Calculated properties

Ti₂CSn MAX phase | DFT-LDA | density of states N(E) averaged over approximately E_F ± 0.2 eV: 0.444 states/eV per atom
Y₃Sc₂AlN₆ (space group P3m1, no. 156), P3m1-ordered, unlike-pair fraction 21% | PET-MAD-S 1.6 (machine-learned potential) | ΔH_f: -1.9 eV per atom
2H-ZnSe | r2SCAN meta-GGA | V/N: 23 Å³/atom [measured: volume = 22.39 Å³/atom (diffraction)]
K₄PI (space group R-3m, no. 166) | r2SCAN meta-GGA | lowest zone-center optical phonon frequency (negative if imaginary): 42.99 cm-1
Ca₂PI (space group R-3m, no. 166), [11-20] axis strained uniaxially by -1.2% | HSE06@PBE | calculated energy gap: 2.5 eV
MgCo₆Si₆ (space group P6/mmm, no. 191), same cell size and shape as MgCo₆Ge₆ | DFT (PBEsol) | mean nearest-neighbour distance: 2.406 Å | average distance from the Si site to its first coordination shell: 2.462 Å
TiPd₃Al₂ (space group P-3m1, no. 164) | EAM (force field) | lowest zone-center optical phonon frequency (negative if imaginary): 70.75 cm-1
WB₄ (space group Immm, no. 71), -1.5% biaxial strain parallel to (001) | MACE-MPA-0 (machine-learned potential) | V/N: 8 Å³/atom [measured: unstrained WB4 (P63/mmc): volume = 7.42 Å³/atom (diffraction)]
hexagonal La₂O₃ (space group P-3m1, no. 164) | GW (G₀W₀@PBE) | calculated smallest valence-to-conduction band gap at the same k-point: 5.333 eV [measured: La2O3 (C-form, Ia-3): optical gap = 5.6 eV (film, onset of strong absorption, UV absorption edge)]
WTeO₆ (space group P2₁/c, no. 14) | DFT (PBE) | V/N: 13 Å³/atom
In₂GaAlS₆ (space group P-6m2, no. 187) | SevenNet-0 (machine-learned potential) | B_0: 72 GPa
cubic perovskite CaTiO₃ | SevenNet-0 (machine-learned potential) | ΔH_f: -3.1 eV per atom [measured: CaTiO3 (Pnma): formation enthalpy = -3.4379 eV/atom (298 K)]
ZnInAlO₄ (space group Imma, no. 74) | DFT (PBEsol) (remark: doubtful) | harmonic mean of the directional hole effective masses: 1.380 m_e
ZrTi₃Si₄ (space group Pm, no. 6), -0.5% biaxial strain parallel to (001) | DFT-LDA | V/N: 15 Å³/atom
Ta₂RuCo (space group P4/mmm, no. 123) | MACE-MPA-0 (machine-learned potential) (remark: not the ground state) | ΔH_f: -0.2 eV per atom
ScAlO3 (space group R32) | DFT (PBEsol) | ΔH_f: -3.3 eV per atom
Nb₄VC₂N₃ (space group P-6m2, no. 187) | DFT-LDA | density of states N(E) averaged over approximately E_F ± 0.2 eV: 0.491 states/eV per atom
Ta₃SbO₁₀ (space group Pm, no. 6), [100] axis strained uniaxially by -0.8% | HSE06@PBE | calculated smallest valence-to-conduction band gap at the same k-point: 3.908 eV
fluorite CdF₂ | r2SCAN meta-GGA | crystal density: 6.385 g/cc | mean nearest-neighbour distance: 2.333 Å | lattice parameter a: 5.388 Å | Cd-site bond length averaged over the 8 nearest neighbours: 2.333 Å [measured: density = 6.33 g/cm³ (298 K), a = 5.4 Å (fluorite, 298 K)]
Fe₂PtMn₉ (space group P4/mmm, no. 123), [100] axis strained uniaxially by -1.5% | DFT-LDA | calculated energy gap: 0.0 eV
LaLuAl₂O₆ (space group I-42m, no. 121), [001] axis strained uniaxially by +3.6% | PBE+D3(BJ) | conduction-band effective mass: 0.74 m_e
TiCoGe₂ (space group Pmn2₁, no. 31) | DFT (PBEsol) | ΔH_f: -0.4 eV per atom
Ca₂SnO₄ (space group Pbam, no. 55), [001] axis strained uniaxially by -1.5% | HSE06@PBE | calculated energy gap: 4.4 eV [measured: unstrained Ca2SnO4 (Pbam): band gap = 5.05 eV]
Sn₅Ge₁₁ (space group Pmm2, no. 25) | DFT (PBEsol) | lattice parameter a: 4.208 Å | b: 16.85 Å | unit cell dimension c: 5.954 Å | crystal density: 5.477 g/cc | mean nearest-neighbour distance: 2.515 Å | minimum first-shell distance around Sn: 2.625 Å
Pb₂ZrTiO₆ (space group I4mm, no. 107), +1.5% biaxial strain parallel to (001) | PET-OMat-S (machine-learned potential) | V/N: 14 Å³/atom
Ba₂Mn₃Fe₁₂Ga₂ (space group R-3m, no. 166) | DFT (PBE) | V/N: 14 Å³/atom
NiHfO3 (space group R3c) | r2SCAN meta-GGA | ΔH_f: -2.8 eV per atom
Ba2SnGeTe4, sheet | HSE06@PBE (remark: doubtful) | ionisation energy: 3.6 eV
Hg2HfZrSi2 (space group P-3m1) | LAK | density of states N(E) averaged over approximately E_F ± 0.2 eV: 0.645 states/eV per atom
TiNbO₄ (space group Cmmm, no. 65), sheared by +1.12% between the [010] and [001] axes | DFT (PBE) | mean nearest-neighbour distance: 2.005 Å | minimum first-shell distance around O: 1.990 Å | maximum first-shell bond length around oxygen: 2.046 Å
L12 Fe₃Ni, [001] axis strained uniaxially by -0.5% | DFT (PBEsol) | V/N: 11 Å³/atom
InAlO₃ (space group Imma, no. 74) | SevenNet-0 (machine-learned potential) | lowest zone-center optical phonon frequency (negative if imaginary): 36.54 cm-1